FrCsNaSb (P-3m1) | PET-MAD-S 1.6+D3(BJ) (machine-learned potential) | lowest Γ-point phonon frequency excluding acoustic modes (imaginary reported as negative): 34.43 cm^-1
BrH3Pb (Cmc2_1) | r2SCAN+D3(BJ) | lowest Γ-point phonon frequency excluding acoustic modes (imaginary reported as negative): 24.19 cm^-1
Al4Ta2Zr (I4/mmm) | SevenNet-0 (machine-learned potential) | lowest Γ-point phonon frequency excluding acoustic modes (imaginary reported as negative): 26.93 cm^-1
PbZnSe2 (Pmc21) | PBEsol | lowest Γ-point phonon frequency excluding acoustic modes (imaginary reported as negative): 21.18 cm^-1 | E_onset (α = 10 μm⁻¹): 2.163 eV | optical reflectivity at a wavelength of 589 nm: 34.97 % | real part of the complex refractive index at 589 nm: 3.853 | k at 589 nm: 0.382 | real part of the complex refractive index at 193 nm: 1.482
AgCuGa3Ni3 (Pmm2) | SevenNet-0 (machine-learned potential) | lowest Γ-point phonon frequency excluding acoustic modes (imaginary reported as negative): 41.62 cm^-1
CsSScSe (R3m) | PBEsol | lowest Γ-point phonon frequency excluding acoustic modes (imaginary reported as negative): 65.39 cm^-1 | mean high-frequency relative permittivity: 6.622 | direction-averaged n(0): 2.573 | n_e − n_o: -0.297
ordered Mg0.75Cd0.25F2 (Cmmm), +1.5% biaxial strain in the (100) plane | PBEsol | lowest Γ-point phonon frequency excluding acoustic modes (imaginary reported as negative): 75.13 cm^-1 | mean high-frequency relative permittivity: 2.159 | direction-averaged n(0): 1.469
Al2LaLi3 (P6/mmm) | vdW-DF-cx | lowest Γ-point phonon frequency excluding acoustic modes (imaginary reported as negative): 84.07 cm^-1
ordered Al0.5Ga0.5N (P3m1), +2.4% uniaxial strain along [0001], other dimensions held | PBEsol | lowest Γ-point phonon frequency excluding acoustic modes (imaginary reported as negative): 180.6 cm^-1 | mean high-frequency relative permittivity: 5.227 | direction-averaged n(0): 2.286 | n_e − n_o: 0.058 [experiment: Al0.5Ga0.5N (alloy, P63mc): electronic permittivity 4.4 (film, in the basal plane, infrared ellipsometry)]
Co2MoSi4W2 (P3m1) | PET-OMat-S (machine-learned potential) | lowest Γ-point phonon frequency excluding acoustic modes (imaginary reported as negative): 48.52 cm^-1
MnPRu (P-62m) | SevenNet-l3i5 (machine-learned potential) (remark: not the ground state) | lowest Γ-point phonon frequency excluding acoustic modes (imaginary reported as negative): 46.88 cm^-1
C32H22Br2O2 (P-1) | rVV10 | lowest Γ-point phonon frequency excluding acoustic modes (imaginary reported as negative): 22.41 cm^-1
C2H10N2O5 (P21212), at 2 GPa | rVV10 | lowest Γ-point phonon frequency excluding acoustic modes (imaginary reported as negative): 68.46 cm^-1
ordered Mg0.5Zn0.5S (P-4m2), +1.5% biaxial strain in the (001) plane, other dimensions held | SevenNet-l3i5 (machine-learned potential) | lowest Γ-point phonon frequency excluding acoustic modes (imaginary reported as negative): 104.7 cm^-1
NaLi2YP2 (P-3m1) | MACE-MPA-0 (machine-learned potential) | lowest Γ-point phonon frequency excluding acoustic modes (imaginary reported as negative): 134.2 cm^-1
BaLaPt4 (F-43m) | MACE-MPA-0 (machine-learned potential) | lowest Γ-point phonon frequency excluding acoustic modes (imaginary reported as negative): 77.37 cm^-1
C4H6O2Se2 (P-1), on the lattice of C4H6O2S2 | rVV10 | lowest Γ-point phonon frequency excluding acoustic modes (imaginary reported as negative): 54.23 cm^-1
AgPt6Sc (P4/mmm) | SevenNet-l3i5 (machine-learned potential) | lowest Γ-point phonon frequency excluding acoustic modes (imaginary reported as negative): 73.97 cm^-1
C2CoU2 (I4/mmm) | r2SCAN | lowest Γ-point phonon frequency excluding acoustic modes (imaginary reported as negative): 85.82 cm^-1
CoTaW6 (P4/mmm) | SevenNet-0 (machine-learned potential) | lowest Γ-point phonon frequency excluding acoustic modes (imaginary reported as negative): 59.15 cm^-1
InPd5Zr4 (P4/mmm) | SevenNet-l3i5 (machine-learned potential) | lowest Γ-point phonon frequency excluding acoustic modes (imaginary reported as negative): 28.90 cm^-1
CuRuZn2 (Fm-3m) | PET-OMAD-S (machine-learned potential) | lowest Γ-point phonon frequency excluding acoustic modes (imaginary reported as negative): 160.6 cm^-1
SnReTe4 (C2/m) | rVV10 | lowest Γ-point phonon frequency excluding acoustic modes (imaginary reported as negative): 38.80 cm^-1
TaTiW5 (Fmm2) | EAM (force field) | lowest Γ-point phonon frequency excluding acoustic modes (imaginary reported as negative): 37.84 cm^-1